Simulation summary

compound, space group, system, theory, remark, result, measured
Al2Pd, "Fm-3m, #225", -, rev-vdW-DF2, -, lowest optical phonon frequency at Γ (imaginary shown as negative) 236.7 cm-1, -
BiPb2, "P6/mmm, #191", -, LDA, doubtful, DOS near E_F (about ±0.2 eV) 0.713 states/eV per atom; ⟨v_F⟩ 8.972 10⁵ m/s, -
Pt2CoPdSi8, R-3m, -, PBE, -, D_calc 7.016 g/cc; average nearest-neighbor distance 2.412 angstrom; cell parameter a 4.002 angstrom; unit-cell parameter c 39.94 angstrom; average nearest-neighbor distance at the 8-coordinate Pt site 2.503 angstrom, -
zinc-blende ZnSe, -, -, HSE06, -, theoretical min. direct gap 2.104 eV, "band gap = 2.7 eV (zincblende, 298 K)"
quartz-type germanium dioxide, -, -, r2SCAN, -, Hill shear modulus 27.15 GPa; isotropic Young's modulus in the Voigt–Reuss–Hill (VRH) scheme 66.81 GPa; elastic tensor component C11 62.08 GPa; elastic tensor component C12 23.85 GPa; elastic tensor component C13 25.24 GPa, "C11 = 64 GPa (single crystal, Brillouin scattering), C12 = 22 GPa (single crystal, Brillouin scattering), C13 = 32 GPa (single crystal, Brillouin scattering); GeO2 (amorphous, vitreous): shear modulus = 18.1 GPa (298 K), Young's modulus = 45 GPa (77 K)"
Zn7MgO8, "R3m, #160", "biaxial ε_∥ = -1%, (10-10) plane", LDA, -, hole effective mass m_h* harmonically averaged over directions 0.448 m0, -
LuTlPI, R3m, "-3.6% biaxial strain in the (0001) plane, other dimensions held", HSE06@PBE, -, theoretical min. direct gap 3.051 eV, -
Fe4CdB4Pb, "Cmmm, #65", -, PBEsol, doubtful: it includes the strain energy of another functional's geometry, formation energy from the elements -0.04 eV atom⁻¹, -